Comparing methods with experiment: volume

KCu3Te2 (C2/m): calculated: r2SCANh 23.65 Å³/atom; r2SCAN+rVV10 22.75 Å³/atom; r2SCAN 23.39 Å³/atom; PBE 24.24 Å³/atom | measured: 23.66 Å³/atom (diffraction)
C16H18N2 (P-1): calculated: r2SCAN+rVV10 8.43 Å³/atom | measured: 9.22 Å³/atom (300 K, diffraction); 9.22 Å³/atom (300 K, diffraction)
L21 Co2FeIn: calculated: PBE 13.34 Å³/atom; r2SCAN 13.11 Å³/atom; SevenNet-l3i5 (machine-learned potential) 13.37 Å³/atom; PBEsol 12.73 Å³/atom; HSE06 14.23 Å³/atom | measured: 11.67 Å³/atom (diffraction)
C7H11ClCuN2O (P-1): calculated: rVV10 9.331 Å³/atom; PET-OMat-S+D3(BJ) (machine-learned potential) 9.42 Å³/atom; r2SCAN+rVV10 9.24 Å³/atom; r2SCAN+D3(BJ) 9.284 Å³/atom; HSE06+D3(BJ) 9.465 Å³/atom | measured: 9.98 Å³/atom (293 K, diffraction)
Cs2Ti(IO3)6 (R-3): calculated: r2SCAN 17.17 Å³/atom | measured: 16.96 Å³/atom (296 K, diffraction)
C3H3CsN2O3S (P21/c): calculated: r2SCAN+rVV10 12.98 Å³/atom | measured: 13.60 Å³/atom (298 K, diffraction)
Mg3Au (P-3c1): calculated: PBE 20.34 Å³/atom; EAM (force field) 22.06 Å³/atom; r2SCAN 19.89 Å³/atom; PET-OMat-S (machine-learned potential) 20.34 Å³/atom | measured: 19.96 Å³/atom (diffraction)
Ta6S (P-1): calculated: SevenNet-l3i5 (machine-learned potential) 17.69 Å³/atom; HSE06 17.47 Å³/atom; r2SCAN 17.47 Å³/atom; r2SCAN+rVV10 17.32 Å³/atom; PBEsol 17.13 Å³/atom | measured: 17.26 Å³/atom (diffraction)